[GGA-PBEsol] GeBi₂Te₄, point defect V_Te⁰ (next to 3 Bi) in a sheet, 28-atom cell (remark: doubtful): electron affinity = 4.8 eV
[GGA-PBEsol] TiGe₂O₆ [C2/c], (001)-oriented surface, 10.5 Å film: electron affinity = 4.6 eV
[GGA-PBEsol] aluminum nitride, (101̄0)-oriented surface, 10.8 Å film: electron affinity = 3.2 eV [measured: AlN (P63mc): electron affinity = 1.9 eV]
[LDA] InGaS₂ [R3m], 2D sheet, 2 layers (remark: doubtful): electron affinity = 5.2 eV
[SCAN] GeSi₅ [Imm2], (100)-oriented surface, 3.9 Å film, hydrogen-capped: electron affinity = 2.9 eV
[PBEsol+D3(BJ)] rhombohedral bismuth(III) selenide, 2D sheet, 3 layers: electron affinity = 5.0 eV
[r²SCAN] sodium telluride, (110) slab, about 8 Å thick, with Ag for the outermost Na: electron affinity = 4.9 eV
[r²SCAN] Al₆P₂As₃Sb [Cm], (010)-oriented surface, 6.1 Å film: electron affinity = 4.3 eV
[GGA-PBE] In₅GaAs₆ [Cm], (010)-oriented surface, 19.4 Å film: electron affinity = 4.5 eV
[GGA-PBEsol] HfSnMoS₆, 2D sheet: electron affinity = 5.5 eV
[PBE+D3] Sb₂SeTe₂ [R3m], 2D sheet, 1 layer (remark: doubtful): electron affinity = 4.3 eV
[GGA-PBEsol] SnGe [P63mc], (10-10) surface, 3.7 Å film, hydrogen-capped: electron affinity = 3.5 eV
[LAK] Bi₂Br₃Cl₃, 2D sheet (remark: doubtful): electron affinity = 4.2 eV
[HSE06@PBE] beta-gallium(III) oxide, (100)-oriented surface, 18.2 Å film: electron affinity = 4.7 eV [measured: electron affinity = 4 eV (single crystal, (100) face, photoemission spectroscopy)]
[GGA-PBE] wurtzite cadmium sulphide, (101̄0)-oriented surface, 7.3 Å film: electron affinity = 4.3 eV [measured: CdS (P63mc): electron affinity = 4.5 eV (approximate value)]
[GGA-PBE] KCaCO₃F [P6̄m2], (112̄0)-oriented surface, 12.9 Å film: electron affinity = 1.8 eV
[HSE06@PBE] Al2CS [P3m1], (11-20) surface, 3.4 Å film: electron affinity = 3.1 eV
[HSE] gallium telluride, 2D sheet, under +2.4% of biaxial strain in its plane: electron affinity = 3.8 eV
[vdW-DF2] In2O3 [C2/m], (001) surface, 13.2 Å film: electron affinity = 6.1 eV [measured: In2O3 (Ia-3): electron affinity = 4.5 eV]
[GGA-PBEsol] hafnium silicate [P4̄2₁m], (100)-oriented surface, 6.7 Å film: electron affinity = 4.4 eV
[HSE06@PBE] Na₄SSe [P4/mmm], (101)-oriented surface, 11.5 Å film: electron affinity = 1.6 eV
[PBE+D4] Al2PAs [P3m1], (11-20) surface, 5.9 Å film: electron affinity = 4.5 eV
[SCAN] NbVO₅ [Cm], (010)-oriented surface, 3.7 Å film: electron affinity = 4.7 eV
[GGA-PBE] zinc selenide, (110)-oriented surface, 14.2 Å film: electron affinity = 4.1 eV [measured: electron affinity = 4.12 eV ((110) face, photoemission ionisation energy minus band gap)]